{"formula": "ordered Ta0.5Nb0.5C", "sg": "P-6m2", "case": "under 3 GPa pressure", "xc": "RPBE", "computed band gap [eV]": 0.0}
{"formula": "ordered In0.5Ga0.5N", "sg": "P3m1", "xc": "PBE", "computed band gap [eV]": 0.1, "measured": "In0.5Ga0.5N (alloy, wurtzite, P63mc): band gap 1.75 eV (film, 295 K, optical absorption)"}
{"formula": "PtSrSb", "sg": "P-6m2", "case": "biaxially strained by -0.75% in the (0001) plane", "xc": "PBE", "computed band gap [eV]": 0.0}
{"formula": "NbCrSe4", "case": "2D sheet", "xc": "LDA", "computed band gap [eV]": 0.0}
{"formula": "Mg2BaPAs", "sg": "P4mm", "xc": "HSE06", "computed band gap [eV]": 1.8}
{"formula": "CsLaMoO5", "sg": "P4/nmm", "xc": "PBE", "computed band gap [eV]": 3.1}
{"formula": "Bi4AuSn4Cu", "sg": "C2", "case": "biaxially strained by +2.4% in the (001) plane, cell otherwise fixed", "xc": "PBE", "computed band gap [eV]": 0.0}
{"formula": "ordered K0.5Na0.5I", "sg": "R-3m", "case": "biaxially strained by +3% in the (0001) plane", "xc": "r2SCAN0", "computed band gap [eV]": 5.7}
{"formula": "Ba3P4", "sg": "Fdd2", "case": "at the lattice parameters of Sr3P4", "xc": "HSE06@PBE", "computed band gap [eV]": 0.6}
{"formula": "Zr2HfCN2", "sg": "P-3m1", "xc": "r2SCAN", "computed band gap [eV]": 0.0}
{"formula": "Sn2GeSiO8", "sg": "Cmm2", "xc": "PBE", "computed band gap [eV]": 1.1}
{"formula": "AlCu2Ag2", "sg": "Immm", "case": "biaxially strained by +2.4% in the (100) plane, cell otherwise fixed", "xc": "LDA", "computed band gap [eV]": 0.0}
{"formula": "cubic ZrCaO3", "case": "under 1.5 GPa pressure", "xc": "GW (G0W0@PBE)", "computed band gap [eV]": 5.0}
{"formula": "TiZrCa2O6", "sg": "Fm-3m", "xc": "GW (G0W0@PBE)", "computed band gap [eV]": 4.1}
{"formula": "AuInS3", "sg": "C2/c", "xc": "RPBE+D3", "computed band gap [eV]": 0.6}
{"formula": "PbGe", "sg": "R3m", "xc": "PBE", "computed band gap [eV]": 0.0}